Computed values

Calculations on BaPb$_{2}$O$_{3}$ [Imma, No. 74] with DFT (PBEsol) (remark: without LO-TO splitting) yield a maximum zone-center phonon frequency (no LO-TO splitting) of 519 cm⁻¹. With DFT (r2SCAN), we obtain for PbSi$_{3}$CGe$_{3}$ [Pmm2, No. 25] (biaxially strained by +3.6% in the (100) plane, cell otherwise fixed) (remark: without LO-TO splitting) a maximum zone-center phonon frequency (no LO-TO splitting) of 682 cm⁻¹. With DFT (PBEsol), we obtain for Ni$_{2}$Cu$_{3}$ [P$\bar{3}$m1, No. 164] (remark: without LO-TO splitting) a maximum zone-center phonon frequency (no LO-TO splitting) of 306 cm⁻¹. Calculations on BaCaCdAg [Amm2, No. 38] with PET-OMAD-S (machine-learned potential) (remark: without LO-TO splitting) yield a maximum zone-center phonon frequency (no LO-TO splitting) of 144 cm⁻¹. Calculations on SnSTe [R$\bar{3}$m, No. 166] (using the TiSTe cell parameters) with rVV10 (remark: without LO-TO splitting) yield a maximum zone-center phonon frequency (no LO-TO splitting) of 325 cm⁻¹. Calculations on Pt3Cu2 [R-3m] with DFT (PBEsol) (remark: without LO-TO splitting) yield a maximum zone-center phonon frequency (no LO-TO splitting) of 246 cm⁻¹. With DFT (r2SCAN), we obtain for Sr$_{2}$La$_{2}$O$_{2}$Te$_{3}$ [C2/m, No. 12] (remark: without LO-TO splitting) a maximum zone-center phonon frequency (no LO-TO splitting) of 527 cm⁻¹. With DFT (r2SCAN), we obtain for AlN (under +1.5% shear between [0001] and [1$\bar{1}$00]) (remark: without LO-TO splitting) a maximum zone-center phonon frequency (no LO-TO splitting) of 743 cm⁻¹. Experimentally, AlN (F-43m) has a highest zone-centre phonon of 646 cm⁻¹ (film, infrared spectroscopic ellipsometry). With DFT (PBEsol), we obtain for Ca$_{3}$Zn$_{2}$Ga [P4/mmm, No. 123] (-1% equibiaxial strain in (100)) (remark: without LO-TO splitting) a maximum zone-center phonon frequency (no LO-TO splitting) of 182 cm⁻¹. With rev-vdW-DF2, we obtain for Ni3Si [Pm-3m] (+2% uniaxial strain along [110]) (remark: without LO-TO splitting) a maximum zone-center phonon frequency (no LO-TO splitting) of 323 cm⁻¹. With DFT (r2SCAN), we obtain for LiFe$_{2}$IO$_{6}$ [R3, No. 146] (remark: without LO-TO splitting) a maximum zone-center phonon frequency (no LO-TO splitting) of 662 cm⁻¹. With vdW-DF2, we obtain for zinc blende InN (-0.8% equibiaxial strain in (001)) (remark: without LO-TO splitting) a maximum zone-center phonon frequency (no LO-TO splitting) of 415 cm⁻¹. When InN (F-43m) is measured, the highest zone-centre phonon is 457 cm⁻¹ (film, Raman scattering). With DFT (r2SCAN), we obtain for MgLuAlO$_{4}$ [Imma, No. 74] (remark: without LO-TO splitting) a maximum zone-center phonon frequency (no LO-TO splitting) of 675 cm⁻¹. With r²SCAN+D3(BJ), we obtain for GeSnS$_{3}$Te [P3m1, No. 156] (-1.5% equibiaxial strain in (0001)) (remark: without LO-TO splitting) a maximum zone-center phonon frequency (no LO-TO splitting) of 364 cm⁻¹. Calculations on ZnTe (under +4.5% shear between [001] and [110]) with DFT (PBEsol) (remark: without LO-TO splitting) yield a maximum zone-center phonon frequency (no LO-TO splitting) of 185 cm⁻¹. Measurements on unstrained ZnTe (zinc blende, F-43m) find a highest zone-centre phonon of 177 cm⁻¹ (single crystal, 300 K, off-resonance Raman). Calculations on fluorite-type CoSi$_{2}$ with GFN1-xTB (tight binding) (remark: without LO-TO splitting) yield a maximum zone-center phonon frequency (no LO-TO splitting) of 337 cm⁻¹. With PET-OMAD-S (machine-learned potential), we obtain for RbCdGaBr$_{6}$ [P312, No. 149] (remark: without LO-TO splitting) a maximum zone-center phonon frequency (no LO-TO splitting) of 199 cm⁻¹. Calculations on Ti$_{2}$HfRh$_{3}$ [P4/mmm, No. 123] with SevenNet-l3i5 (machine-learned potential) (remark: without LO-TO splitting) yield a maximum zone-center phonon frequency (no LO-TO splitting) of 233 cm⁻¹. Calculations on Mg$_{3}$RhGa$_{2}$ [Immm, No. 71] with HSEsol (remark: doubtful: it relaxed to a cell whose proportions differ from the given one's by over 8%; without LO-TO splitting) yield a maximum zone-center phonon frequency (no LO-TO splitting) of 299 cm⁻¹. With PET-OMAD-S (machine-learned potential), we obtain for TaCuZn2 [P4/mmm] (remark: without LO-TO splitting) a maximum zone-center phonon frequency (no LO-TO splitting) of 226 cm⁻¹. With DFT (PBEsol), we obtain for ScCu$_{2}$In [Fm$\bar{3}$m, No. 225] (using the GdCu$_{2}$In cell parameters) (remark: without LO-TO splitting) a maximum zone-center phonon frequency (no LO-TO splitting) of 187 cm⁻¹. Calculations on Ta$_{2}$NbW$_{5}$ [P$\bar{4}$m2, No. 115] with DFT (PBEsol) (remark: without LO-TO splitting) yield a maximum zone-center phonon frequency (no LO-TO splitting) of 249 cm⁻¹. Calculations on Ag$_{5}$Sn [R32, No. 155] with DFT (PBEsol) (remark: without LO-TO splitting) yield a maximum zone-center phonon frequency (no LO-TO splitting) of 168 cm⁻¹. Calculations on Ba2OsBiO6 [R-3] (at 3 GPa) with hybrid DFT (HSE06) (remark: not the ground state; without LO-TO splitting) yield a maximum zone-center phonon frequency (no LO-TO splitting) of 775 cm⁻¹. With Tersoff (force field), we obtain for 2H-SiGe (under +2.4% shear between [11$\bar{2}$0] and [0001]) (remark: without LO-TO splitting) a maximum zone-center phonon frequency (no LO-TO splitting) of 452 cm⁻¹. As measured, Si0.5Ge0.5 (diamond-type random alloy, Fd-3m) has a highest zone-centre phonon of 490 cm⁻¹ (film, 300 K, Raman scattering). With DFT (r2SCAN), we obtain for In4Al2As3P3 [P3m1] (remark: without LO-TO splitting) a maximum zone-center phonon frequency (no LO-TO splitting) of 439 cm⁻¹. Calculations on ScHfZnSn [P4mm, No. 99] with DFT (PBEsol) (remark: without LO-TO splitting) yield a maximum zone-center phonon frequency (no LO-TO splitting) of 203 cm⁻¹. With DFT (PBEsol), we obtain for Ba$_{2}$MgAs$_{2}$ [Cmc2$_{1}$, No. 36] (remark: without LO-TO splitting) a maximum zone-center phonon frequency (no LO-TO splitting) of 253 cm⁻¹. Calculations on Ta$_{2}$V$_{2}$WMo [P4mm, No. 99] (using the Ta$_{2}$V$_{2}$WCr cell parameters) with PET-OMat-S (machine-learned potential) (remark: without LO-TO splitting) yield a maximum zone-center phonon frequency (no LO-TO splitting) of 299 cm⁻¹. Calculations on Ba$_{4}$SrO$_{5}$ [I4/m, No. 87] (under +2.25% shear between [110] and [001]) with DFT (r2SCAN) (remark: without LO-TO splitting) yield a maximum zone-center phonon frequency (no LO-TO splitting) of 309 cm⁻¹. With hybrid DFT (HSE06), we obtain for PdAuIn$_{2}$ [P$\bar{3}$m1, No. 164] (biaxially strained by +3% in the (0001) plane, cell otherwise fixed) (remark: without LO-TO splitting) a maximum zone-center phonon frequency (no LO-TO splitting) of 183 cm⁻¹. With MACE-MPA-0 (machine-learned potential), we obtain for LaRuP [P4/nmm, No. 129] (remark: doubtful: it relaxed to a cell whose proportions differ from the given one's by over 8%; without LO-TO splitting) a maximum zone-center phonon frequency (no LO-TO splitting) of 308 cm⁻¹.